Computed values

[HSE06] zinc blende AlN, -1% biaxial strain in the (111) plane: calculated smallest direct gap = 5.852 eV [measured: AlN (F-43m): smallest direct gap = 5.93 eV (film, spectroscopic ellipsometry)]
[LDA (VWN)] hexagonal CdSe, -1.2% biaxial strain in the (0001) plane: calculated smallest direct gap = 0.251 eV [measured: unstrained CdSe (wurtzite, P63mc): band gap = 1.75 eV (298 K)]
[GW (G₀W₀@PBE)] CaCl2 (#58), on the lattice of CaBr2: calculated smallest direct gap = 7.784 eV [measured: unstrained CaCl2 (Pnnm): band gap = 10.5 eV (single crystal, XPS and quantum yield)]
[HSE06] AlGaN2 (#156): calculated smallest direct gap = 4.227 eV
[rev-vdW-DF2] Al2PAs (#8), -0.5% uniaxial strain along [100]: calculated smallest direct gap = 1.718 eV
[PBE] InAlO3 (#161), on the lattice of BiAlO3: calculated smallest direct gap = 1.963 eV
[HSE06] Li2SnWO6 (#83), at 10 GPa: calculated smallest direct gap = 3.897 eV
[PBE0@PBE] HfZrO4 (R-3m): calculated smallest direct gap = 6.298 eV
[PBE] cubic LaAlO3: calculated smallest direct gap = 3.625 eV [measured: LaAlO3 (perovskite, R-3c): band gap = 5.6 eV]
[PBEsol] LaSi2NbO8 (#119), +1.5% biaxial strain in the (001) plane: calculated smallest direct gap = 2.244 eV
[HSE06@PBE] CaSnO3 (#221), on the lattice of PbSnO3: calculated smallest direct gap = 3.933 eV
[PBE+U] Sr2TiSnO6 (#123), at 8 GPa: calculated smallest direct gap = 2.977 eV
[PBE0@PBE] Si2CGe (#122), -1.5% biaxial strain in the (100) plane (remark: doubtful: the step to a band edge, which was taken from another method's bands, may not hold here): calculated smallest direct gap = 1.546 eV
[HSE06@PBE] InAl2As3 (#21), +1.6% uniaxial strain along [010]: calculated smallest direct gap = 1.745 eV
[PBEsol] Hg3AsSe4I, 2D form, +0.5% biaxial strain in its plane: calculated smallest direct gap = 1.827 eV
[HSE06@PBE] AlInGa2O6 (#164), -1.5% biaxial strain in the (10-10) plane: calculated smallest direct gap = 3.690 eV
[LDA] Mg4CdHgAs4 (#6) (remark: doubtful: the gap is so narrow that the bands may be crossed or inverted): calculated smallest direct gap = 0.109 eV
[rev-vdW-DF2] CdGe2Br6 (#164): calculated smallest direct gap = 2.211 eV
[revPBE] Hf3ZrO8 (#10): calculated smallest direct gap = 3.741 eV
[HSE06] CoF2 (#136), on the lattice of MnF2: calculated smallest direct gap = 5.158 eV, largest spin moment on one atom = 2.693 μB [measured: unstrained CoF2 (P42/mnm): ordered moment = 2.57 μB (for Co, at a low temperature)]
[mBJ] HfPtSe4 (#10), +1% uniaxial strain along [001] (remark: doubtful): calculated smallest direct gap = 0.945 eV
[HSE06@PBE] CsLiClBr (#160): calculated smallest direct gap = 5.333 eV
[PBE] W2MoS6, sheet, +1.6% uniaxial strain in its plane, at right angles to a shortest lattice vector: calculated smallest direct gap = 1.708 eV
[HSE06@PBE] AlB3N2P2 (#8): calculated smallest direct gap = 1.663 eV